We ran r2SCAN on Sr2Ir4InSb3 in P-4m2 and found that its bare conduction-electron plasma energy E_p is 3.22 eV, its lowest of the three principal unscreened plasma energies is 2.10 eV, its lowest bulk plasmon energy is 14.29 eV, its plasmonic quality factor −ε_1/ε_2 at 633 nm is 0.13, its solar absorptance of an opaque sample is 44 % and its luminous transmittance T_lum for a 10 nm thin film is 34 %.
We ran r2SCAN on KNa2SbF6 in R3 and found that its convex hull distance ΔE_hull is 35 meV per atom, its energy of cohesion is 3.88 eV atom⁻¹, its density ρ is 3.48 g/cc and its formation energy E_f calculated with spin–orbit coupling (SOC) is -2.792 eV atom⁻¹.
When CeTiF6 in Immm is calculated with r2SCAN+U, the computed E_g is 1.83 eV.
We ran r2SCAN on YMgAl3 in Cmcm and found that its plasma energy is 4.01 eV, its Fermi velocity v_F (rms) is 6.73 ×10⁵ m/s, its electrical resistivity times electron MFP is 22.3 ×10⁻¹⁶ Ω m², its lowest Drude plasma frequency is 1.90 eV, its plasma frequency along the direction where it is highest is 5.77 eV and its ρλ product along the best axis is 11.3 ×10⁻¹⁶ Ω m².
We ran r2SCAN+U on MgNi2(SeO3)2Cl2 in C2/m and found that its convex hull distance ΔE_hull is 66 meV per atom and its density ρ is 4.13 g/cc.
We ran r2SCAN on the 99Ru nuclear gamma resonance (NGR) spectrum of NiRuZnAl in Pmmm and found that its δ_IS (Ru, rel. to Ru metal) is -0.46 mm/s, its quadrupole coupling eQV_zz at the Ru site is -0.21 mm/s, its V_zz at the Ru nucleus is -2.66 ×10²¹ V/m² and its EFG asymmetry (Ru) is 0.59.
We ran r2SCAN+U on CrTaO4 (chromium(III) tantalate) in P2/c and found that its maximum integrated spin magnetization within an atomic sphere is 2.44 Bohr magnetons.
When Li2AgSn2 in I41/amd is calculated with r2SCAN, the ρλ along the worst axis is 30.9 ×10⁻¹⁶ Ω m².
We ran r2SCAN on Ca3Zn2In9 in Immm and found that its width of the hyperbolic region is 0.00 eV and its average imaginary part of the interband relative permittivity (800–2500 nm) is 49.
We ran r2SCAN on Pt5Ag3 in Amm2 and found that its reflectance at 450 nm is 61 %, its reflectance at 550 nm is 67 %, its reflectance at 633 nm is 69 % and its reflectance at 650 nm is 69 %.
When Zn3SeS2 in Cc is calculated with r2SCAN, the elastic constant C11 is 128 GPa, the elastic constant C12 is 51.2 GPa, the elastic constant C13 is 42.2 GPa, the elastic constant C22 is 127 GPa, the elastic constant C23 is 42.4 GPa and the elastic constant C33 is 136 GPa.
When V3Sb2 in C2/m is calculated with r2SCAN, the smallest vanadium–vanadium separation d_min is 2.63 angstrom and the minimum vanadium–antimony bond distance d_min is 2.74 angstrom.
When LaMg4Co in Pmma is calculated with r2SCAN, the number of electrons outside the atoms per formula unit is 0.31.
We ran r2SCAN+U on Sr2VO4 in P21/c and found that its G-modulus is 40.7 GPa, its elastic modulus is 106 GPa, its Poisson's ratio ν is 0.30, its density ρ is 4.54 g/cc, its B is 86.4 GPa and its A_U is 0.39. Measurements on Sr2VO4 (I4/mmm) find a bulk modulus of 135 GPa (powder, Vinet fit).
We ran HSE06 on Na6Ge2S7 in C2/c and found that its computed smallest valence-to-conduction band separation at the same k-point is 3.67 eV and its computed band gap in the presence of spin-orbit coupling is 3.67 eV.
We ran r2SCAN on Ca3Zr2TaN6 in C2/m and found that its ρλ along the worst axis is 26.3 ×10⁻¹⁶ Ω m².